DFT results

compound & symmetry & case & experimental value & method & remark & volume [Å³/atom] \\
\hline
TaPtTe4 & P2/m & - & - & PBE+D3(BJ) & - & 25.8 \\
B4N3P & Cm & +1.5% biaxial strain in the (001) plane & - & GFN1-xTB (tight binding) & - & 7.6 \\
Li$_2$SO$_4$ & Fddd & - & Li2SO4 (P21/c): volume 11.70 Å³/atom (diffraction) & DFT (PBEsol) & - & 10.0 \\
Sn$_2$CoMn & Fm$\bar{3}$m & -1.6% (111) biaxial strain & - & PET-OMat-S (machine-learned potential) & not the ground state & 15.6 \\
Ga3P2As & Imm2 & -2.4% uniaxial strain along [001] & - & r2SCAN meta-GGA & - & 21.1 \\
Ge$_3$SSe$_2$ & I4/mmm & - & - & DFT (PBEsol) & - & 20.7 \\
rock salt ScN & Fm$\bar{3}$m & - & volume 10.94 Å³/atom (diffraction) & DFT (PBEsol) & - & 11.1 \\
GaInSSe & P3m1 & +3% (0001) biaxial strain & - & MACE-MPA-0+D3(BJ) (machine-learned potential) & - & 27.4 \\
NiZnInP & P3m1 & - & - & DFT (PBE) & - & 17.6 \\
B$_5$P$_2$As$_2$Sb & I$\bar{4}$m2 & - & - & GFN1-xTB (tight binding) & - & 13.2 \\
AlSb$_2$AsTe$_5$ & P3m1 & - & - & rev-vdW-DF2 & - & 29.5 \\
Ti$_3$ZrHfN$_5$ & Imm2 & - & - & PET-OMat-S (machine-learned potential) & - & 10.6 \\
Cl$_{5}$Cs$_{3}$Zn & I4/mcm, #140 & - & volume 34.39 Å³/atom (292 K, diffraction) & DFT (PBEsol) & - & 33.2 \\
CrAgSeTe & R3m & -1.5% (0001) biaxial strain & - & DFT-LDA & - & 21.6 \\
ordered Si$_{0.25}$Ge$_{0.75}$O$_2$ & Immm & -2% (001) biaxial strain & - & DFT-LDA & - & 8.6 \\
Pd$_3$PtGe$_2$Si$_2$ & Pm & - & - & DFT (PBEsol) & - & 15.3 \\
WMoS2Se2 & P-6m2 & +0.75% uniaxial strain along [1-100] & - & GFN1-xTB (tight binding) & - & 18.3 \\
TiMoN2 & P-6m2 & - & - & DFT-LDA & - & 9.5 \\
ordered TiSi$_{0.5}$Ge$_{0.5}$ & C2/m & - & - & optB88-vdW & - & 15.7 \\
trigonal Se & P3$_2$21 & +2.4% (0001) biaxial strain & unstrained Se (P3221): volume 27.10 Å³/atom (diffraction) & r2SCAN+D3(BJ) & - & 27.6 \\
AlFeCo$_2$ & Cmmm & ordered, space group Cmmm, 50% unlike pairs & - & PET-OMat-S (machine-learned potential) & - & 11.6 \\
SrCaNb2O6 & P4/mmm & - & - & DFT (PBE) & - & 13.2 \\
GeBi4Te7 & P-3m1 & - & - & rev-vdW-DF2 & - & 33.3 \\
InCu7O4 & P2/m & -1.5% uniaxial strain along [001] & - & SevenNet-0+D3(BJ) (machine-learned potential) & doubtful: it relaxed to a cell whose proportions differ from the given one's by over 8% & 13.1 \\
FeCo$_3$ & Pm$\bar{3}$m & - & - & MACE-MPA-0 (machine-learned potential) & - & 11.3 \\
anatase TiO$_2$ & - & +0.5% (110) biaxial strain & unstrained TiO2 (I41/amd): volume 11.17 Å³/atom (diffraction) & GFN1-xTB (tight binding) & - & 10.2 \\
AgSb2AlSe5 & P3m1 & - & - & rev-vdW-DF2 & - & 23.7 \\
AlYN$_2$ & R$\bar{3}$m & - & - & DFT (PBE) & - & 11.6 \\
ordered Si$_{0.5}$Ge$_{0.5}$ & P$\bar{3}$m1 & - & - & GFN1-xTB (tight binding) & - & 23.2 \\
ScAuH2F2 & R3m & at 3 GPa & - & vdW-DF-cx & - & 12.4 \\
Ti$_3$GeO$_8$ & Immm & - & - & DFT (PBE) & - & 10.5 \\
GaInSc$_2$O$_6$ & Cm & +2.4% (001) biaxial strain & - & DFT (PBEsol) & - & 12.1 \\